DFT results

1. Cd1 F4 Mg1 in Cmmm: hybrid DFT (HSE06) calculated lowest direct band-gap energy E_dir 6.636 eV
2. Bi1 Te1 in Fm-3m: DFT (PBE) electronic density of states near the Fermi level (within about 0.2 eV) 0.764 states/eV per atom, mean Fermi velocity ⟨vF⟩ 12.26 10⁵ m/s
3. Ti in P6/mmm: DFT (PBE) electronic density of states near the Fermi level (within about 0.2 eV) 0.996 states/eV per atom
4. Li2CdSi in P-6m2: DFT (r2SCAN) E_form 0.31 eV per atom
5. Se1 Te3 Zn4 in R3m: PET-MAD-S 1.6+D3(BJ) (machine-learned potential) minimum optical phonon frequency ω_min at the Γ point (imaginary modes negative) 36.83 1/cm
6. N8 Pb1 Si5 in Pm: GFN1-xTB (tight binding) V/N 12.3 Å³ per atom
7. alpha-Sn in Fd-3m: WC V/N 34.7 Å³ per atom; vs experimental value: volume 34.19 Å³/atom (diffraction)
8. TiTaCSi in P4/mmm: MACE-MPA-0 (machine-learned potential) V/N 13.6 Å³ per atom
9. Al3AsSb2 in P3m1, -3% biaxial strain in the (10-10) plane: revTPSS calculated lowest direct band-gap energy E_dir 0.438 eV
10. O8 Ti3 Zr1 in Cm, uniaxially strained by +3% along [100]: DFT (PBEsol) calculated lowest direct band-gap energy E_dir 2.640 eV
11. Hf2 K1 La1 O6 in C2/m: MACE-MPA-0 (machine-learned potential) V/N 19.1 Å³ per atom
12. Ag1 Ni1 in R-3m, uniaxially strained by +1.5% along [0001], zero transverse strain: WC mean Fermi velocity ⟨vF⟩ 3.058 10⁵ m/s